## cubic thallium hexafluorosilicate in #225, gap: own, wavelength: 589, thickness: 500
r2SCAN with independent particles and r2SCAN's gap, at long wavelengths results
static refractive index in the independent-particle approximation: 1.68
static birefringence Δn (IPA): 0.000
measured: refractive index = 1.546 (powder, at 589 nm, grain immersion in white light)

## orthorhombic SrRaSi in #62, gap: own, wavelength: 589, thickness: 500
r2SCAN with independent particles and LAK's gap, at long wavelengths results
static refractive index in the independent-particle approximation: 3.89
static birefringence Δn (IPA): 0.211

## Ca4N2S in Fd-3m, gap: own, wavelength: 589, thickness: 500
r2SCAN with independent particles and r2SCAN's gap, at long wavelengths results
static refractive index in the independent-particle approximation: 2.19
static birefringence Δn (IPA): 0.000

## tetragonal NbCsO2F2 in #123, gap: HSE06, wavelength: 589, thickness: 500
r2SCAN+rVV10 with independent particles and HSE06's gap, at long wavelengths results
static refractive index in the independent-particle approximation: 1.90
static birefringence Δn (IPA): 0.320